1. ZnTa2O6 (zinc tantalate) (P-31m, No. 162): DFT (r2SCAN) bulk modulus 175 GPa
2. VO2 (vanadium dioxide) (Pbca, No. 61): DFT (r2SCAN) bulk modulus 161 GPa; vs observed: VO2 (monoclinic M1, P21/c): bulk modulus 194 GPa (single crystal, 300 K, single-crystal XRD equation of state)
3. LiY4AlSi2 (I4/mcm, No. 140): DFT (r2SCAN) bulk modulus 63 GPa
4. Ti3TaNbC4N (Cm): DFT (r2SCAN) bulk modulus 292 GPa
5. UTaN3 (Pnma): DFT (r2SCAN) bulk modulus 238 GPa
6. Al23Ge6MoO48 (Pm): DFT (r2SCAN) bulk modulus 191 GPa
7. Ca3Co2Ge3O12 (Ia-3d): r2SCAN+U bulk modulus 140 GPa
8. NiAs-type cobalt monoantimonide: DFT (r2SCAN) bulk modulus 113 GPa